Computed values

Calculations on the yttrium manganese gallium germanide Y$_{2}$Mn$_{2}$Ga$_{2}$Ge (space group No. 12) with BEEF-vdW yield a density of states within about 0.2 eV of the Fermi level of 0.702 states/eV per atom. Calculations on C$_{14}$H$_{8}$ClNO$_{2}$ (space group No. 19) with r2SCAN+D4 yield a theoretical band gap of 2.00 eV. With PET-OMat-S (machine-learned potential), we obtain for ordered ZnTe$_{0.25}$S$_{0.25}$Se$_{0.5}$ (space group No. 8) (uniaxially strained by +2.4% along [010]) a volume of 24.4 Å³/atom. Calculations on germanium monoselenide (GeSe) (space group No. 216) (external pressure of 2 GPa) with rev-vdW-DF2 yield a volume of 29.8 Å³/atom. Experiment gives GeSe (Pnma) at ambient pressure a volume of 22.91 Å³/atom (diffraction). Calculations on intermetallic Pd$_{2}$InBi$_{3}$ (space group No. 38) with PBEsol yield a formation energy of -0.18 eV/atom. With r²SCAN, we obtain for HfAlCN (space group P3m1) a density of 8.690 g/cm³, a mean distance to the nearest neighbour of 2.168 Å, a lattice constant a of 3.078 Å, a lattice constant c of 10.78 Å and a mean distance from the Al site to its 6 nearest neighbours of 2.172 Å. With HSE06, we obtain for double perovskite strontium iron molybdate (space group No. 139) (remark: doubtful) a theoretical band gap of 0.00 eV. When it is measured, the band gap is 0 eV (a metal, no gap). With r²SCAN, we obtain for the tungsten molybdenum chromium nitride W$_{2}$Mo$_{2}$CrN$_{5}$ (space group No. 156) (uniaxially strained by +1.5% along [0001]) a mean transverse strain of -0.355 %. Calculations on C$_{16}$H$_{4}$F$_{6}$P$_{2}$Se$_{2}$ (space group No. 2) with r2SCAN+D3(BJ) yield a hole mass (harmonic mean over directions) of 2.345 m_e. With HSE06, we obtain for manganese(II) selenide (MnSe) (space group No. 164) (under biaxial strain of -2% in the (0001) plane) an extinction coefficient at 589 nm of 0.000. Calculations on the palladium platinum boride Pd$_{2}$PtB$_{2}$ (space group No. 5) with HSE06 yield a formation energy of -0.30 eV/atom. With HSE06, we obtain for the yttrium osmium nickel germanide Y$_{2}$OsNiGe$_{4}$ (space group No. 38) an elastic Debye temperature of 202.5 K. With PET-OMat-S (machine-learned potential), we obtain for V$_{3}$CP (space group No. 63) (under biaxial strain of +0.5% in the (001) plane) a volume of 11.4 Å³/atom. Calculations on yttrium oxide iodide (YOI) (space group No. 166) (under biaxial strain of -1.2% in the (0001) plane) with r2SCAN+D3(BJ) yield a theoretical band gap of 2.42 eV. Calculations on Mn4FePtPd4 (space group P4mm) (on the lattice of Mn4FePtNi4) with PBEsol yield a density of states within about 0.2 eV of the Fermi level of 0.888 states/eV per atom, a spin polarisation near the Fermi level of -5.74 %, an elastic constant C11 of 294.0 GPa, an elastic constant C12 of 353.7 GPa, an elastic constant C13 of 326.8 GPa and an elastic constant C33 of 314.4 GPa. With HSE06, we obtain for ordered Ba$_{0.25}$Sr$_{0.75}$PtTe (space group No. 12) a formation energy of -1.29 eV/atom.